We ran PBEsol on CuV12Ge3 (space group Pmmm, #47) and found that its volume is 12.9 Å³ per atom.
We ran r²SCAN on La6TaO12 (space group R-3) and found that its volume is 16.1 Å³ per atom.
When zircon-type VTmO4 is calculated with r²SCAN, the volume is 12.8 Å³ per atom. In the lab, it shows a volume of 12.66 Å³/atom (diffraction).
We ran r2SCAN+rVV10 on half-Heusler BiNiSc (space group F-43m, #216) and found that its volume is 19.7 Å³ per atom.